DFT results

According to r2SCAN+D3(BJ), As₄SO₇ in P1̄ has a volume per atom of 16.3 Å^3/atom.
At the TPSS level, Hf₂ZrPbO₈ in P4̄2m shows an average electron effective mass of 0.84 m₀.
At the DFT (PBEsol) level, Cd₆HgS₇ in R3m shows an average electron effective mass of 0.08 m₀.
At the AM05 level, Fe₂Co in I4/mmm (remark: doubtful: it includes the strain energy of another functional's geometry) shows an enthalpy of formation of -0.02 eV/atom.
According to hybrid DFT (HSE06), HfZr2C2 in Immm has a volume per atom of 15.3 Å^3/atom.
According to DFT (LDA), B₈N₂AsP₃Sb₂ in C2 (remark: doubtful) has an orientationally averaged effective hole mass (harmonic average) of 0.455 m₀.
According to DFT (r2SCAN), K2GeCl6 in I4/m has a volume per atom of 25.9 Å^3/atom.
Measurements on VFe (Pm-3m) find an ordered moment of 0.91 μB (for Fe, ordered alloy, average Fe moment). Measurements on VFe (Pm-3m) find a shear modulus of 65.6 GPa (ultrasonic pulse-echo). At the DFT (r2SCAN) level, VFe in Imma (remark: doubtful) shows an average DOS within approximately ±0.2 eV of the Fermi level of 0.720 states/eV per atom, an average electron speed at the Fermi level of 3.081 10⁵ m/s, an electron spin polarization in an energy window around E_F of 35.38 %, a Hill-averaged shear modulus G_H of 90.02 GPa, a Young's modulus E in the Hill approximation of 226.2 GPa and a max. atomic spin moment m_s of 2.375 μB.
According to DFT (LDA), Mn₃NbZn₈ in P3m1 (at 15 GPa) (remark: doubtful: the result may owe much to the strain of another method's geometry) has a max. atomic spin moment m_s of 3.343 μB.
According to HSE06+D3, BiZnPTe in R-3m (+0.5% biaxial strain in the (0001) plane) has a lattice parameter a of 4.151 Å, a cell length c of 41.68 Å, a ρ_calc of 6.935 g/cm^3, an average distance from each atom to its closest neighbor of 2.741 Å, a min. Bi–1NN distance of 2.989 Å and a longest Bi–X distance (X = first-shell neighbor) of 3.073 Å.
At the MS1 level, Na₂ScInCl₆ in R3 (R3 ordering, 50% unlike pairs) (remark: doubtful: it includes the strain energy of another functional's geometry) shows a relative energy vs. the R3 ordering with 100% heteroatomic pairs of -4.035 meV atom⁻¹.
According to rVV10, Ba3BiAs4 in Immm (+1.5% uniaxial strain along [001]) has a volume per atom of 34.7 Å^3/atom.